crystal; space group; experiment; theory; remark; result
La2Ni2Se; R-3m, rhombohedral; -; r²SCAN+rVV10; -; "largest atomic moment 0.29 μB; magnetisation 0.04 T; size of the spin polarisation at Fermi level 48 %; lead of parallel spins over the best other order 0.0 meV per magnetic atom"
NdOs2Si2; I4/mmm, tetragonal; -; DFT (PBE); 4f levels left out; computed band gap 0.00 eV
Cs2GeI4; Fmm2, orthorhombic; -; HSE06 hybrid DFT; -; computed band gap 1.46 eV
LuZrN2; R-3m; -; r2SCAN meta-GGA; -; "density 9.74 g/cm³; cohesive energy 6.92 eV/atom; states at Fermi level 0.24 per eV per atom"
Mn3ScAl4O12; Im-3, cubic; -; r²SCAN+U; -; volume 9.1 Å³ per atom
Ca3Fe3O8; Cm, monoclinic; -; r²SCAN+U; -; "largest atomic moment 3.85 μB; magnetisation 0.29 T; lead of parallel spins over the best other order -147 meV per magnetic atom"
cadmium metastannate (CdSnO3); Pnma, orthorhombic; -; r2SCAN meta-GGA; -; energy of formation -1.64 eV per atom
KCuSe2; Pmmm, orthorhombic; -; r2SCAN meta-GGA; -; "density 3.97 g/cm³; energy above competing phases 39 meV/atom; cohesive energy 3.11 eV/atom; states at Fermi level 0.23 per eV per atom"
Hf3Ni2Ir3B2; Pbam, orthorhombic; -; r2SCAN meta-GGA; -; "density 15.20 g/cm³; energy above competing phases 147 meV/atom; cohesive energy 6.93 eV/atom; states at Fermi level 0.48 per eV per atom"
NaLa4NiO8; C2/m, monoclinic; -; r²SCAN+U; -; "largest atomic moment 0.90 μB; magnetisation 0.00 T; lead of parallel spins over the best other order -1 meV per magnetic atom"
wolframite indium tantalate; -; volume 11.98 Å³/atom (diffraction); r²SCAN+U; -; volume 12.1 Å³ per atom
ZnMnNCl; P3m1; -; r²SCAN+rVV10; -; "largest atomic moment 3.61 μB; magnetisation 0.00 T; size of the spin polarisation at Fermi level 10 %; lead of parallel spins over the best other order -422 meV per magnetic atom"
CoFe5O8; F-43m, cubic; -; r²SCAN+U; -; energy of formation -1.61 eV per atom
Ca11N8; P-1, triclinic; -; r2SCAN meta-GGA; -; "density 2.58 g/cm³; energy above competing phases 151 meV/atom; cohesive energy 4.00 eV/atom"
LiNiH3; Pm-3m, cubic; -; DFT (PBE); -; net moment 0.00 μB per atom
arsenic trioxide (As2O3); Cc, monoclinic; As2O3 (monoclinic, P21/c): band gap 4.0 eV; HSE06 hybrid DFT; -; computed least direct gap 5.38 eV